{"formula": "InYYbH2", "sg": "I4mm", "xc": "r2SCAN", "enthalpy of formation [eV per atom]": -0.75}
{"formula": "SnCdPt", "sg": "R-3m", "xc": "r2SCAN", "average volume per atom [Å³ per atom]": 21.8}
{"formula": "Zn2SiO4", "sg": "I-42d", "lab value": "Zn2SiO4 (R-3): formation enthalpy -1636.7 kJ/mol (298 K)", "xc": "r2SCAN", "enthalpy of formation [eV per atom]": -2.25}
{"formula": "BaAl2Te4", "sg": "I422", "case": "element: Ba", "xc": "PBEsol, harmonic", "PBEsol frequency of the lowest zone-center optical mode (imaginary shown as negative) [cm⁻¹]": 27, "GGA-PBEsol frequency of the top Gamma-point phonon excluding the LO shift [cm⁻¹]": 343, "lowest phonon frequency at cell-doubling q-points (PBEsol, negative if imaginary) [cm⁻¹]": 33, "PBEsol minimum phonon frequency ω_min (negative if imaginary, otherwise set to 0) [cm⁻¹]": 0, "PBEsol highest phonon frequency ω_max [cm⁻¹]": 357, "centroid of the PBEsol phonon density of states [cm⁻¹]": 141}
{"formula": "beta-UCdO4", "case": "temperature: 600, doping: 20", "xc": "r2SCAN's bands with HSE06's correction to the gap (with spin-orbit coupling)", "computed bandgap including spin-orbit coupling (negative if the bands overlap) [eV]": 3.58}
{"formula": "SmTaO4", "sg": "P21/c", "xc": "the Hubbard-I limit (on PBEsol, with multiplets scaled to measurement)", "f-ion oxidation state (Hubbard-I)": 3, "valence-band-to-f charge-transfer energy in the Hubbard-I approximation [eV]": 4.5}
{"formula": "ZnBaSiO4", "sg": "I-4", "xc": "r2SCAN", "static relative permittivity": 8.6}
{"formula": "ordered Ba0.5Sr0.5TiO3", "sg": "P63/mmc", "xc": "r2SCAN+rVV10", "enthalpy of formation [eV per atom]": -3.42}
{"formula": "Au2LuSi2", "sg": "I4/mmm", "xc": "r2SCAN", "maximum zone-center phonon frequency without the nonanalytic correction [cm⁻¹]": 515, "lowest optical phonon frequency [cm⁻¹]": 37, "Lu vibrational wavenumber (in phase with its own images) [cm⁻¹]": 68}
{"formula": "SmLiSe2", "sg": "P3m1", "xc": "HSE06", "remark": "4f levels left out", "computed smallest valence-to-conduction band separation at the same k-point [eV]": 3.42}
{"formula": "Y2BiAs", "sg": "R-3m", "xc": "r2SCAN+rVV10", "average volume per atom [Å³ per atom]": 27.6}
{"formula": "PdBa2", "sg": "R-3m", "xc": "linear response in r2SCAN", "e-ph coupling parameter λ from the r²SCAN meta-GGA": 0.14}
{"formula": "Ir2TiLi", "sg": "P4/mmm", "xc": "r2SCAN", "average volume per atom [Å³ per atom]": 13.5}
{"formula": "Al2MgSe4", "sg": "R-3m", "xc": "strained cells' levels (r2SCAN, without spin-orbit coupling)", "deformation potential constant for holes [eV]": 2.2}
{"formula": "Pt5PbGe", "sg": "P4/nmm", "xc": "r2SCAN", "average volume per atom [Å³ per atom]": 16.9}
{"formula": "Hg3AlOF7", "sg": "P3m1", "xc": "r2SCAN+D4", "computed smallest valence-to-conduction band separation at the same k-point [eV]": 1.94}
{"formula": "PtS2", "sg": "P-3m1", "lab value": "formation enthalpy -108.8 kJ/mol", "xc": "HSE06+D3", "enthalpy of formation [eV per atom]": -0.42}
{"formula": "SbCl4F", "sg": "I-4", "xc": "HSE06", "computed smallest valence-to-conduction band separation at the same k-point [eV]": 2.83}
{"formula": "Cu2InCrSe4", "sg": "Pm", "xc": "r2SCAN", "computed energy band gap [eV]": 0.14}
{"formula": "PtSrC3", "sg": "P6/mmm", "xc": "r2SCAN", "ρ_calc [g/cc]": 7.03, "E_coh [eV per atom]": 6.44, "DOS at the Fermi level [per eV per atom]": 0.297}
{"formula": "CsK2Sb", "sg": "Fm-3m", "xc": "r2SCAN+rVV10", "static relative permittivity": 13.3}
{"formula": "LiBH4", "sg": "I-4", "lab value": "LiBH4 (orthorhombic, Pnma): formation enthalpy -191 kJ/mol, or -0.33 eV/atom", "xc": "a learned potential, on a structure that the potential relaxed and DFT didn't", "MLIP-relaxed volume (no DFT relaxation) [Å³ per atom]": 8.21, "E_f (MLIP energy and geometry, not DFT-relaxed) [eV per atom]": -0.347, "energy relative to competing phases from a machine-learning potential, on a geometry optimized with the potential but not with DFT [meV/atom]": 24}
{"formula": "Ga2CdGe2Te2Br2", "sg": "R-3m", "xc": "r2SCAN+D4", "computed smallest valence-to-conduction band separation at the same k-point [eV]": 1.07}
{"formula": "Mg2LaI7", "sg": "C2/m", "xc": "HSE06+D3", "average volume per atom [Å³ per atom]": 34.5}
{"formula": "Ga2MgAs2Se4", "sg": "P-3m1", "xc": "optB86b-vdW", "ρ_calc [g/cc]": 4.72}
{"formula": "RhH2", "sg": "Fm-3m", "xc": "r2SCAN", "maximum zone-center phonon frequency without the nonanalytic correction [cm⁻¹]": 1040, "lowest optical phonon frequency [cm⁻¹]": 392, "H vibrational wavenumber (in phase with its own images) [cm⁻¹]": 785}
{"formula": "TlVO5Te", "sg": "Pna21", "case": "wavelength: 1064", "xc": "crystal optics for second-harmonic generation (r2SCAN's bands, shifted to HSE06's gap)", "double refraction for 1064 nm light": 0.058, "shortest phase-matched second-harmonic wavelength [nm]": 695}
{"formula": "Bi2AcLi3", "sg": "P-3m1", "xc": "PBEsol, at 300 K with vibrations", "PBEsol volume at 300 K including vibrational effects [Å³ per atom]": 25.63}
{"formula": "L10 ZnPt", "sg": "P4/mmm", "xc": "PBEsol with the coupling to phonons", "electronic specific heat coefficient γ [mJ/(mol K²)]": 1.18}
{"formula": "IrScSb", "sg": "Pnma", "xc": "r2SCAN", "hyperbolic window width ΔE [eV]": 0.00, "CIE 1976 a,b chroma": 2, "CIE L*": 70, "a* (redness/greenness)": -2, "yellowness (b*)": -1, "lowest of the three principal plasma energies [eV]": 2.72}
{"formula": "Ta4Pb5O15", "sg": "R-3m", "xc": "HSE06", "magnetic moment [μB/atom]": 0.00}
{"formula": "Pd2YNaSb2", "sg": "P63/mmc", "xc": "PBEsol", "ρ_calc [g/cc]": 7.64, "DOS at the Fermi level [per eV per atom]": 0.47}